Simulation summary

Q: What does RPBE give for cyanospinel K2Hg(CN)4?
A: The C33 is 18.0 GPa, the C44 is 3.1 GPa and the C66 is 3.1 GPa.

Q: What does DFT (LDA) give for cubic Si3N4?
A: The formation energy from the elements is -1.37 eV per atom.
Experimentally, Si3N4 (Fd-3m) has a formation enthalpy of -776 kJ/mol (powder, oxide melt drop solution calorimetry).

Q: What does DD-RSH-CAM with spin-orbit coupling give for In1 K1 Se2 (C2/c) (geometry optimized at the r²SCAN+rVV10 level)?
A: The calculated electronic band gap is 3.22 eV.
Experiment gives In1 K1 Se2 (C2/c) an optical gap of 2.71 eV (at an unstated temperature, from a Tauc plot of absorption, on a film).

Q: What does SCAN give for zircon ErVO4?
A: The cell volume per atom is 12.8 A^3/atom.
As measured, it has a volume of 13.17 Å³/atom (diffraction).

Q: What does r²SCANh give for α-Bi2Se3?
A: The bulk modulus B is 25 GPa.
As measured, it has a bulk modulus of 53 GPa (rhombohedral tetradymite, 300 K, high-pressure powder XRD).

Q: What does HSE06+D3 give for B20 FeGe?
A: The cell volume per atom is 13.2 A^3/atom.
When it is measured, the volume is 12.89 Å³/atom (diffraction).

Q: What does DFT-r2SCAN give for LiI (Fm-3m)?
A: The unit-cell parameter a is 6.019 Å.
In experiments on it, a = 6.026 Å (α, NaCl type, 298 K).

Q: What does DFT (LDA) give for AlB2-type LuB2?
A: The unit-cell parameter a is 3.181 Å and the unit-cell parameter c is 3.621 Å.
In experiments on LuB2 (P6/mmm), a = 3.246, c = 3.704 Å (hexagonal).

Q: What does optB88-vdW give for chalcopyrite ZnGeP2 (I-42d)?
A: The unit-cell parameter a is 5.497 Å and the unit-cell parameter c is 10.835 Å.
Experiment gives it a = 5.46, c = 10.76 Å (chalcopyrite).

Task: estimate the r²SCAN+D4 result for skutterudite RhAs3.
Answer: isotropic shear modulus 85.4 GPa, polycrystalline Young's modulus E 211 GPa, polycrystalline Poisson's ratio ν 0.235, C11 256 GPa, C12 71.0 GPa and C13 71.0 GPa

Q: What does DFT-HSE06 give for Se3 Zr1 (P2_1/m)?
A: The calculated smallest direct band-gap energy Eg,dir is 1.36 eV.

Q: What does DFT-HSE06 give for La4Cu6MnS10 (P-1) (on the r2SCAN structure)?
A: The calculated smallest direct band-gap energy Eg,dir is 2.49 eV.

Task: estimate the PBE+D3 result for brucite Mg(OH)2 (P-3m1) (remark: the highest polar mode's).
Answer: zone-center transverse-optic mode frequency ωTO 3722 1/cm

Q: What does TASK give for iridarsenite (IrAs2) (using the r²SCAN-relaxed structure)?
A: The calculated smallest direct band-gap energy Eg,dir is 1.35 eV.

Q: What does vdW-DF2 give for B4 C1 (Cm)?
A: The sound velocity, longitudinal is 14.2 km/s, the transverse sound velocity is 9.11 km/s and the θD is 1525 K.
As measured, B4 C1 (R-3m) has a transverse speed of sound of 8.74 km/s (ceramic, density 2.51 g/cm3). As measured, B4 C1 (rhombohedral, R-3m) has a longitudinal speed of sound of 13.78 km/s (300 K, nominally B4 C1) and a Debye temperature of 1300 K.

Task: estimate the r²SCAN+D3 result for post-perovskite CaPtO3.
Answer: C33 344 GPa, C44 75.0 GPa and C66 98.8 GPa